First-principles data

Compound  Symmetry  Case  Method  Remark  Result  experimental value
InGaPAs  R3m  -  PBE+D3(BJ)  -  formation energy -0.3 eV atom⁻¹  -
MnFeNi6  P4/mmm  -1.2% biaxial strain in the (110) plane  DFT (PBE)  -  strain component in the direction normal to (110) 0.826 %  -
GaTeCl  -  2D sheet  HSE06 hybrid DFT  -  conduction band minimum below the vacuum level 3.9 eV  -
LiNbO3-type manganese metastannate  -  biaxial ε<sub>∥</sub> = -4.5%, (0001) plane  PET-OMat-S (machine-learned potential)  -  total energy per atom referenced to zero strain 46.96 meV per atom; mean in-plane stress σ<sub>∥</sub> (positive = tensile) -13.88 GPa  -
GeSi<sub>4</sub>  No. 12  +3% [010] uniaxial strain  DFT (PBE)  -  V/N 21 Å³/atom  -
TiS<sub>2</sub> (titanium disulfide)  No. 164  biaxial ε<sub>∥</sub> = -1.5%, (0001) plane  PBE+D3(BJ)  -  lattice constant a 3.307 angstrom; c lattice constant 5.545 angstrom; density 3.542 g/cm3; mean distance to the closest neighbouring atom 2.397 angstrom; shortest S nearest-neighbour distance 2.397 angstrom; maximum distance from S to its first-shell neighbors 2.397 angstrom  unstrained TiS2 (CdI2 type, P-3m1): a = 3.412 Å; unstrained TiS2 (P-3m1): density 3.22 g/cm³ (approximate)
Hg<sub>3</sub>SeTe<sub>2</sub>  No. 119  lattice parameters set to Cd<sub>3</sub>SeTe<sub>2</sub> values  DFT (PBEsol)  -  incompressibility 49 GPa  -
TiCl<sub>4</sub> (titanium tetrachloride)  No. 13  -  optB88-vdW  doubtful  CBM effective mass 4.56 m_e  -
TiSiC<sub>2</sub>  No. 160  -  optB88-vdW  -  formation energy -0.2 eV atom⁻¹  -
Mo<sub>2</sub>TiS<sub>6</sub>  No. 12  -  DFT-LDA  -  V/N 17 Å³/atom  -
CdZn3O4  P-43m  -  MACE-MPA-0 (machine-learned potential)  -  aggregate compressional wave velocity V<sub>P</sub> 5.270 km s⁻¹; S-wave velocity of the polycrystalline material 2.391 km s⁻¹; Debye temperature from elastic constants 337.5 K  -
Mg4ZrN4  P-43m  -  GW (G0W0 from PBE)  -  calculated energy band gap 3.3 eV  -
PbSnTe2  R-3m  -  PET-OMat-S (machine-learned potential)  -  G<sub>H</sub> 19.59 GPa; Young's modulus E in the Hill approximation 50.13 GPa; C11 62.20 GPa; C12 18.68 GPa; C13 31.56 GPa; C33 53.13 GPa  -
Ga<sub>5</sub>AlSb<sub>6</sub>  No. 156  biaxial ε<sub>∥</sub> = -0.75%, (11-20) plane  DFT (PBEsol)  -  V/N 28 Å³/atom  -
osbornite (titanium nitride)  -  biaxial ε<sub>∥</sub> = -0.75%, (001) plane  AM05  -  V/N 9 Å³/atom  unstrained TiN (Fm-3m): volume 9.49 Å³/atom (diffraction)
TaVCN  No. 160  -  DFT (PBEsol)  -  electronic DOS in a window of about ±0.2 eV centered on the Fermi energy 0.417 states/eV per atom; average Fermi velocity 4.705 10⁵ m/s  -